With r²SCAN+rVV10, we obtain for W4Se5Te3 in P3m1 (+1% uniaxial strain parallel to [1-100]) a V/N of 22.6 Å^3/atom. With DFT (r2SCAN), we obtain for Li2InAlSeS3 in P1 (-0.8% biaxial strain in the (001) plane) an energy difference ΔE with respect to the unstrained lattice of 0.373 meV/atom and a mean in-plane stress σ_∥ (positive = tensile) of -0.344 GPa. Calculations on Ti3Mo3Ge2Si in P-62m (+2% uniaxial strain along [0001], other dimensions held) with PET-MAD-S 1.6 (machine-learned potential) (remark: without LO-TO splitting) yield a maximum zone-center phonon frequency (no LO-TO splitting) of 424 1/cm. Calculations on NbInO4 in Pnc2 (+2.4% (001) biaxial strain, out-of-plane dimension fixed) with DFT (r2SCAN) yield a nearest-neighbor distance averaged over all atoms of 1.960 Å, a distance from oxygen to the closest atom in its first coordination shell of 1.884 Å and a longest O bond length in the first coordination shell of 2.214 Å. Calculations on Ag3PS4 in P-43m (+1.5% (111) biaxial strain, out-of-plane dimension fixed) with mBJ yield a calculated band gap of 1.16 eV. Measurements on unstrained Ag3PS4 (Pmn21) find a band gap of 2.43 eV (powder, diffuse reflectance). Calculations on LaSbS2F2 in Pmn2_1 ((001) biaxial strain, ε = +0.75%) with DFT-PBEsol (remark: without LO-TO splitting) yield a maximum zone-center phonon frequency (no LO-TO splitting) of 362 1/cm. With hybrid DFT (HSE06), we obtain for PbSn2SiO8 in C2/m a calculated band gap of 1.95 eV. With DFT (r2SCAN), we obtain for Al5Ge in Cmmm an a-axis length of 4.099 Å, a unit-cell edge length b of 12.17 Å, a c lattice constant of 3.913 Å, a crystallographic density D_x of 3.531 g/cm3 and a nearest-neighbor distance averaged over all atoms of 2.793 Å.